- MnCrTe$_2$ (space group R3m, #160): GGA-PBE ΔE$_f$ 0.05 eV per atom
- AlInCu$_2$O$_4$ (space group C2/m, #12): r²SCAN ΔE$_f$ -1.75 eV per atom
- AlGaO$_3$ (space group Pm$\bar{3}$m, #221): GGA-PBEsol ΔE$_f$ -1.59 eV per atom
- ZnSnTe$_2$ (space group P$\bar{6}$m2, #187): LDA (remark: doubtful: it includes the strain energy of another functional's geometry) ΔE$_f$ -0.04 eV per atom
- BiPdCe (space group F$\bar{4}$3m, #216): GGA-PBE ΔE$_f$ -0.84 eV per atom
- ordered Zr$_{1.5}$Ti$_{0.5}$N (space group Imma, #74), Ima2 order: revTPSS (remark: doubtful: it includes the strain energy of another functional's geometry) ΔE$_f$ -1.31 eV per atom
- Bi$_2$Pb$_4$S$_5$Te$_2$ (space group R$\bar{3}$m, #166): LDA ΔE$_f$ -0.61 eV per atom
- Co$_2$Fe$_{12}$Ru$_3$Tm$_2$ (space group R$\bar{3}$m, #166): GGA-PBE ΔE$_f$ 0.04 eV per atom
- BiTe (space group Fm$\bar{3}$m, #225): PET-OMat-S (machine-learned potential) (remark: doubtful: it includes the strain energy of another functional's geometry) ΔE$_f$ -0.02 eV per atom; vs experimental value: BiTe (P-3m1): formation enthalpy -34 kJ/mol (298 K, EMF of concentration cells)
- Bi4OSe5, sheet: SevenNet-l3i5 (machine-learned potential) ΔE$_f$ -0.46 eV per atom
- wurtzite InSb (space group P6$_3$mc, #186): GGA-PBEsol ΔE$_f$ -0.08 eV per atom; vs experimental value: InSb (F-43m): formation enthalpy -30.5 kJ/mol
- full-Heusler Ga$_2$RhLi: WC ΔE$_f$ -0.57 eV per atom
- CoHfB (space group P$\bar{6}$2m, #189): MACE-MPA-0 (machine-learned potential) ΔE$_f$ -0.67 eV per atom
- WSnSe$_5$ (space group I4mm, #107): GGA-PBEsol ΔE$_f$ 0.16 eV per atom
- ordered Hf$_{0.375}$Zr$_{0.625}$N (space group P3m1, #156): optB88-vdW (remark: doubtful: it includes the strain energy of another functional's geometry) ΔE$_f$ -1.96 eV per atom
- Mo$_3$Ti$_2$NbN$_6$ (space group P3m1, #156): SevenNet-l3i5 (machine-learned potential) ΔE$_f$ -0.79 eV per atom